orthorhombic BaMgF₄ (barium magnesium fluoride) [#36] by PBE+D3 => ΔH_f -3.76 eV/atom
monoclinic LuCd₄O₁₀B₃ [#8] by RPBE => ΔH_f -1.87 eV/atom
B6O [R-3m] by DFT-LDA => ΔH_f -0.80 eV/atom
Cr3Si-type trimolybdenum silicide by DFT-LDA => ΔH_f -0.37 eV/atom; vs observed: formation enthalpy -116.4 kJ/mol (cubic)
orthorhombic TlPbI₃ (thallium lead iodide) [#63] by SCAN => ΔH_f -0.67 eV/atom
AlB2-type YB2 [P6/mmm] by MACE-MPA-0 (a learned potential that was trained on PBE), at its own relaxed structure and not DFT's => ΔH_f -0.58 eV/atom
orthorhombic BaI2 [Pnma] by r2SCAN+rVV10 => ΔH_f -2.10 eV/atom; vs observed: formation enthalpy -140 kcal/mol
NaCl-type strontium telluride by r2SCAN+rVV10, corrected for spin-orbit coupling => ΔH_f -2.03 eV/atom
Th3P4-type hafnium(IV) nitride by r2SCAN+D4 => ΔH_f -1.86 eV/atom
scheelite-type calcium molybdate [#88] by r2SCAN meta-GGA => ΔH_f -2.75 eV/atom; vs observed: formation enthalpy -1541.4 kJ/mol (single crystal, 298 K)
trigonal Bi₄GeTe₇ [#164] by r2SCAN+D4 => ΔH_f -0.23 eV/atom; vs observed: formation enthalpy -0.2001 eV/atom (powder, 298 K, EMF of concentration cells)
C15 V₂Hf [#227], using the r²SCAN-relaxed structure by RPA => ΔH_f 0.12 eV/atom